Computed values

Rb2PtP2 (Cmcm), on the lattice of Cs2PtP2 | PBEsol | calculated bandgap energy 0.67 eV
3R-copper indium oxide, [0001]–[1-100] shear strain: +3.6% | PBE0 | calculated bandgap energy 2.46 eV
Ba2ZrGeO6 (Fm-3m), using the Ba2ZrSnO6 cell parameters | DD-PBE0 | calculated bandgap energy 5.02 eV
SrAgO2 (P4/mmm), uniaxial strain ∥ [001]: +0.8% | HSE06 | calculated bandgap energy 0.00 eV
B3PAsSb (Cm), +1.6% uniaxial strain along [100], other dimensions held | HSE06 | calculated bandgap energy 1.23 eV
rhombohedral boron nitride, uniaxial strain ∥ [11-20]: -1% | rev-vdW-DF2 | calculated bandgap energy 4.03 eV; vs lab value: unstrained BN (3-layer polytype, R3m): optical gap 5.95 eV (8 K, micro-photoluminescence)
ZrP2O6F2 (P-3m1) | HSE06+D3(BJ) | calculated bandgap energy 6.09 eV
pseudocubic Si3P4 (P-43m) | HSEsol | calculated bandgap energy 0.97 eV
GaAl2As3 (I-4m2), external pressure of 1 GPa | GW (G0W0 from r²SCAN) | calculated bandgap energy 2.00 eV
Ga4AlN5 (I-4m2) | DD-r²SCANH | calculated bandgap energy 4.00 eV; vs lab value: Al0.2Ga0.8N (alloy, wurtzite, P63mc): band gap 3.88 eV (film, 295 K, optical transmission)
Ca3Ag2Zn (Cmmm) | WC | calculated bandgap energy 0.00 eV
MgCd2Se3 (P-3m1) | PBEsol (remark: doubtful: the gap is so narrow that the bands may be crossed or inverted) | calculated bandgap energy 0.13 eV
GaAl3P3Sb (R3m) | DD-RSH-CAM | calculated bandgap energy 1.24 eV
SrCa2Ga4 (Immm) | HSE06 | calculated bandgap energy 0.00 eV
Ti3Mn (Immm), external pressure of 4.5 GPa | BEEF-vdW | calculated bandgap energy 0.00 eV
L21 FeCo2Ge, uniaxial strain ∥ [110]: +2.4% | HSE06 | calculated bandgap energy 0.00 eV
Ti3NbCN3 (P4/mmm) | HSE06 | calculated bandgap energy 0.00 eV
YLu3S8 (P1) | HSE06 | calculated bandgap energy 2.79 eV
BaCo2Ge2 (I4/mmm), using the CaCo2Ge2 cell parameters | HSE06 | calculated bandgap energy 0.00 eV
BaZnGa2Si (I-4m2) | HSE06 | calculated bandgap energy 0.00 eV
TiW (Fd-3m), using the VW cell parameters | LDA | calculated bandgap energy 0.00 eV
Au (gold) (Fm-3m), uniaxial strain ∥ [001]: +1.5% | HISS | calculated bandgap energy 0.00 eV; vs lab value: unstrained Au (Fm-3m): band gap 0 eV (a metal, no gap)
GaAl3AsP2Sb (Amm2) | HSE06 | calculated bandgap energy 1.00 eV
V4Rh4Ga2BiSb (I-4) | HSE06 | calculated bandgap energy 1.14 eV